First-principles data

We ran PW91 on SnInCu₆ (P4/mmm) (under biaxial strain of +1% in the (001) plane) (remark: doubtful) and found that its strain energy is 1.398 meV/atom. We ran PBEsol on hcp Ru (P63/mmc) and found that its average volume per atom is 13 Å3/atom. Measurements on Ru (P63/mmc) find a volume of 13.55 Å³/atom (diffraction). We ran HSE06@PBE on Hf₂AgLaO₆ (P4/mmm) (at 8 gigapascals) and found that its theoretical energy band gap is 3.1 eV. When Fe₃Y (R-3m) (-2.4% equibiaxial strain in (0001), other strain components zero) is calculated with PBE, the magnetic moment is 1.3 μ_B/atom. Measurements on unstrained Fe3Y (R-3m) find a saturation moment per atom of 1.25 μB. When Sr₂GeMnO₆ (P-3m1) (at 6 gigapascals) is calculated with PBEsol (remark: not the ground state), the ΔV/V is -5.493 %. When hexagonal La2O3 (P-3m1) (at 3 GPa) is calculated with LDA, the theoretical minimum vertical band gap is 3.796 eV. In experiments on La2O3 (C-form, Ia-3), the optical gap is 5.6 eV (film, onset of strong absorption, UV absorption edge). When ordered Sn₀.₅Si₀.₅O₂ (Cc) (uniaxial strain ε = -1.2% along [010]) is calculated with MACE-MPA-0+D3(BJ) (machine-learned potential), the strain energy is 0.295 meV/atom and the σ_uniaxial (tensile > 0) is -0.486 GPa. When wurtzite GaN (P63mc) is calculated with r2SCAN, the average volume per atom is 11 Å3/atom. In the lab, GaN (P63mc) shows a volume of 11.52 Å³/atom (diffraction). We ran PBE on NiP (P6₃/mmc) (cell parameters taken from NiAs) (remark: without LO-TO splitting) and found that its maximum zone-center phonon frequency (no LO-TO splitting) is 259 cm^-1. When beta-SnS (Cmcm) is calculated with rev-vdW-DF2, the E_form is -0.6 eV atom⁻¹. Experiment gives SnS (Pnma) a formation enthalpy of -100 kJ/mol (298 K). When Co₃Ag₂ (R-3m) is calculated with EAM (force field), the bulk modulus B_0 is 146 GPa. When NiCo₃Si₈ (C2/m) (under biaxial strain of +0.5% in the (001) plane) is calculated with PBEsol, the DOS near E_F (about ±0.4 eV) is 0.267 states/eV per atom, the strain energy is 0.558 meV/atom and the avg. in-plane stress (+ = tension) is 1.405 GPa.